{"compound": "PtGeTe", "space_group": "Pmn21", "method": "r2SCAN+rVV10", "formation energy [eV/atom]": -0.5}
{"compound": "spinel CuInSnS₄", "space_group": "Imma", "method": "r2SCAN", "atomic volume [Å³ per atom]": 21}
{"compound": "RbPdF₄", "space_group": "C2/c", "method": "r2SCAN", "calculated energy gap [eV]": 0.8}
{"compound": "EuGaF5", "space_group": "P21", "method": "r2SCAN+U, with Eu²⁺ and U = 5 eV", "energy gap Eg including the 4f states at the r2SCAN+U level [eV]": 2.85}
{"compound": "Li₂Cr₃OsO₈", "space_group": "R3̄m", "method": "r2SCAN", "magnetization M [μB/atom]": 0.0}
{"compound": "trirutile LiFe₂F₆", "space_group": "P4₂nm", "method": "r2SCAN linear response", "spin-wave bandwidth (linear response) [meV]": 46, "Weiss constant θ from linear-response Jij [K]": -123, "linear-response magnon speed [km/s]": 9.5}
{"compound": "LuPaF₈", "space_group": "P4̄2m", "method": "r2SCAN+U", "ρ_calc [g/cc]": 7.28}
{"compound": "Sr₄MgRe₂O₁₂", "space_group": "R3̄m", "method": "r2SCAN", "formation energy [eV/atom]": -2.7}
{"compound": "Rb2CoFeO4", "space_group": "C2", "method": "r2SCAN+U", "formation energy [eV/atom]": -1.6}
{"compound": "AgBaLaTe₃", "space_group": "Cmcm", "method": "PBE", "ρ_calc [g/cc]": 6.05, "formation energy with respect to competing phases [meV atom⁻¹]": -40, "energy of cohesion [eV/atom]": 4.00}
{"compound": "Tl3CoF6", "space_group": "R-3m", "method": "r2SCAN+U", "ρ_calc [g/cc]": 6.92}
{"compound": "AgAuF₆", "space_group": "R3̄", "method": "r2SCAN", "atomic volume [Å³ per atom]": 17}
{"compound": "IrSb2", "space_group": "P21/c", "method": "HSE06", "calculated energy gap [eV]": 0.8, "observed": "band gap 0.98 eV (polycrystal, from high-temperature transport measurements)"}
{"compound": "silver perrhenate (AgReO₄)", "space_group": "Cmcm", "method": "r2SCAN", "atomic volume [Å³ per atom]": 17, "observed": "AgReO4 (I41/a): volume 14.18 Å³/atom (297 K, diffraction)"}
{"compound": "CuSbCl₆", "space_group": "R3", "method": "r2SCAN+rVV10", "calculated energy gap [eV]": 0.6}
{"compound": "NaFeCr₂O₈", "space_group": "C2/m", "method": "r2SCAN+U", "atomic volume [Å³ per atom]": 13}
{"compound": "VW₆BC₂", "space_group": "Cmc2₁", "method": "r2SCAN", "atomic volume [Å³ per atom]": 12}
{"compound": "antimony sulfoiodide (SbSI)", "space_group": "R3", "method": "r2SCAN", "magnetization M [μB/atom]": 0.0}
{"compound": "BaTl₃InPo₃", "space_group": "Fmm2", "method": "HSE06", "calculated direct gap Eg^dir [eV]": 0.65}
{"compound": "TiVBr₆", "space_group": "P1", "method": "r2SCAN+U+rVV10", "remark": "the magnetic order is undecided", "maximum local magnetic moment [Bohr magnetons]": 1.87, "Js [T]": 0.15, "min(E_non-FM) − EFM [meV per magnetic atom]": 0.0}
{"compound": "CaFeAlTe₄", "space_group": "P3m1", "method": "PBE", "calculated energy gap [eV]": 0.1}
{"compound": "La2NiAlO6", "space_group": "R32", "method": "r2SCAN+U", "ρ_calc [g/cc]": 6.84, "formation energy with respect to competing phases [meV atom⁻¹]": 15, "density of states at the Fermi level [per eV per atom]": 0.02}
{"compound": "NaCuFe₂O₄", "space_group": "P2₁", "method": "r2SCAN", "formation energy [eV/atom]": -1.5}
{"compound": "HfO2", "space_group": "Pca21", "method": "HSE06", "atomic volume [Å³ per atom]": 11, "observed": "HfO2 (P21/c): volume 11.53 Å³/atom (diffraction)"}